Calculated properties

BeOsSn (space group I4mm) | TM (remark: doubtful: the gap is so narrow that the bands may be crossed or inverted) | computed smallest direct gap 1.158 eV
TlLiS (space group P3m1), shear strain of +3.38% between the [0001] and [1-100] directions | HSE06 | computed smallest direct gap 2.595 eV
Zn3CaSeTe3 (space group R3m) | rMGGAC (remark: doubtful: the run may have ended in a false, metastable or unconverged electronic or spin state) | computed smallest direct gap 2.657 eV
Na6OTe2 (space group P-3m1) | HSE06 | computed smallest direct gap 2.403 eV
Au2Al2SeS3 (space group C2), on the lattice of Ag2Al2SeS3 | HISS | computed smallest direct gap 2.871 eV
Sn2Pb2SeTe3 (space group R3m) | HSE06 | computed smallest direct gap 0.468 eV
AlScN2 (space group P3m1), -1% biaxial strain parallel to (11-20) | PBEsol | computed smallest direct gap 3.315 eV
Ge2Si3 (space group R-3m) | HSE06 | computed smallest direct gap 1.694 eV
BiTaO5 (space group P4/n) | HSE06 | computed smallest direct gap 2.415 eV | hole mass (harmonic mean over directions) 1.597 m_e
LaFI2 (space group P63/mmc) | CAM-B3LYP | computed smallest direct gap 6.666 eV
HfTa2WO10 (space group P4mm), +3.6% shear strain between [110] and [001] | r2SCAN | computed smallest direct gap 2.294 eV
monoclinic AlNbO4 (space group C2/m) | LDA | computed smallest direct gap 3.778 eV
BiMg4AsN6 (space group Cm) | LAK | computed smallest direct gap 1.879 eV
Ba3Sb2 (space group P-3m1) | LAK | computed smallest direct gap 0.934 eV
BaN6 (space group Fddd) | B3LYP+SOC | computed smallest direct gap 5.346 eV | shear modulus (Hill average) 11.88 GPa | Young's modulus (Hill average) 31.44 GPa | Poisson's ratio (Hill average) 0.323 | longitudinal speed of sound in a polycrystal 3.970 km/s | transverse speed of sound in a polycrystal 2.030 km/s
KCl (space group P6_3/mmc) | HSE06 | computed smallest direct gap 5.979 eV [measured: KCl (Fm-3m): band gap = 8.7 eV (single crystal, direct)]
AgNO3 (space group R-3c), +1.5% shear strain between [0001] and [11-20] | r2SCANh | computed smallest direct gap 3.062 eV
GaIrTiMg (space group F-43m), uniaxial [111] strain of +2% | DD-r2SCANH | computed smallest direct gap 1.544 eV
anticotunnite Li2O, -1.2% biaxial strain parallel to (001) | PBE0 | computed smallest direct gap 8.387 eV
Ga2Ag2S3Te (space group C2) | PBEsol | computed smallest direct gap 0.720 eV
GaAlB2P4 (space group Pm), -2.4% biaxial strain in the (100) plane | r2SCAN | computed smallest direct gap 0.584 eV
3R-MoSe2, uniaxial strain ∥ [11-20]: -3%, transverse dimensions constant | HSE06+D3 | computed smallest direct gap 2.203 eV | energy relative to the unstrained cell 12.42 meV/atom | uniaxial stress, positive in tension -6.670 GPa [measured: unstrained MoSe2 (P63/mmc): smallest direct gap = 1.47 eV (single crystal, optical absorption)]
HfBi2SrO6 (space group R3), P = 4 GPa | GW (G0W0@HSE06) | computed smallest direct gap 4.480 eV
ZrSrSO6 (space group P312), shear strain of +2.4% between the [11-20] and [0001] directions | r2SCAN | computed smallest direct gap 2.898 eV